First-principles data

orthorhombic IrSbTe(1 0 0) surface in Pca2$_1$, 9.6 Å film
functional: revPBE
VBM depth below vacuum: 4.70 eV

stishovite (silicon dioxide), (1 1 0)-oriented surface, 8.9 Å film
functional: DFT-PBEsol
VBM depth below vacuum: 7.74 eV
expt.: SiO2 (amorphous): ionisation energy 9.4 eV

1T-HfSe2 in P-3m1, sheet, 3 layers
functional: HSE06@PBE
VBM depth below vacuum: 5.87 eV

disilicon dinitride oxide, (110) film, about 14 Å thick, with Sb for the outermost N
functional: DFT (LDA)
VBM depth below vacuum: 5.16 eV

zinc-blende cuprous chloride(1 1 0) surface in F$\bar{4}$3m, 5.6 Å film
functional: r²SCAN+D3(BJ)
VBM depth below vacuum: 5.49 eV

orthorhombic ordered Ga$_{0.8}$Al$_{0.2}$Sb(1 0 0) surface in Imm2, 6.5 Å film
functional: DFT-r2SCAN
VBM depth below vacuum: 4.87 eV

rhombohedral ordered Sn$_{0.5}$Ge$_{0.5}$(0001) surface in R$\bar{3}$m, 7.1 Å film, hydrogen-capped
functional: DFT-PBEsol
VBM depth below vacuum: 4.58 eV

cubic argentous oxide(1 1 1) surface in Pn$\bar{3}$m, 8.1 Å film
functional: DFT-r2SCAN
VBM depth below vacuum: 5.14 eV

rhombohedral bismuth(III) telluride in R$\bar{3}$m, sheet, 2 layers
functional: PBEsol+D3(BJ)
VBM depth below vacuum: 4.87 eV
expt.: Bi2Te3 (R-3m): ionisation energy 5.3 eV (photoemission threshold)

monoclinic PtHfSSe$_3$ in Cm, sheet, 1 layer
functional: PBE+D3(BJ)
remark: doubtful
VBM depth below vacuum: 5.36 eV

sphalerite zinc(II) selenide(1 1 0) surface, 18.3 Å film
functional: DFT (LDA)
VBM depth below vacuum: 5.89 eV
expt.: ionisation energy 6.82 eV ((110) face)

trigonal ordered Sn$_{0.5}$Si$_{0.5}$C(11$\bar{2}$0) surface in P3m1, 6.7 Å film
functional: DFT-PBE
VBM depth below vacuum: 5.06 eV

alpha-LiAlO2 in R-3m, (11-20) surface, 5.7 Å film
functional: PBEsol+D3(BJ)
VBM depth below vacuum: 6.06 eV

monoclinic Sn$_2$PbO$_3$(0 1 0) surface in P2$_1$/m, 7.9 Å film
functional: DFT-PBEsol
VBM depth below vacuum: 4.46 eV

rhombohedral ordered Mg$_{0.5}$Zn$_{0.5}$Se(11$\bar{2}$0) surface in R3m, 6.1 Å film
functional: PBE+D3(BJ)
VBM depth below vacuum: 5.82 eV

AuBr in P42/ncm, sheet, 1 layer
functional: PBE+D3(BJ)
VBM depth below vacuum: 5.34 eV

ScAlN2 in C2/m, (010) surface, 4.5 Å film
functional: LAK
VBM depth below vacuum: 3.93 eV

tetragonal ordered Ge$_{0.5}$Si$_{0.5}$O$_2$(1 1 0) surface in I4$_1$md, 8.6 Å film
functional: DFT-PBEsol
VBM depth below vacuum: 8.43 eV

hexagonal Cs$_6$O$_2$ICl(11$\bar{2}$0) surface in P$\bar{6}$m2, 12.2 Å film
functional: SCAN
VBM depth below vacuum: 2.13 eV

monoclinic Hf$_3$S$_5$Se in Cm, sheet, 2 layers
functional: DFT (LDA)
VBM depth below vacuum: 6.19 eV

K2SiF6, (110) film, about 12 Å thick
functional: DFT-PBE
VBM depth below vacuum: 8.26 eV

BiSbTe$_3$, neutral antisite bismuth on the antimony sublattice (BiSb) in a sheet, 20-atom cell
functional: PBE+rVV10L
VBM depth below vacuum: 5.17 eV

trigonal GaCu$_2$ScO$_4$(11$\bar{2}$0) surface in P$\bar{3}$m1, 6.2 Å film
functional: DFT-PBEsol
VBM depth below vacuum: 4.55 eV

rhombohedral IGZO(11$\bar{2}$0) surface in R3m, 8.4 Å film
functional: HSE06@PBE
VBM depth below vacuum: 7.50 eV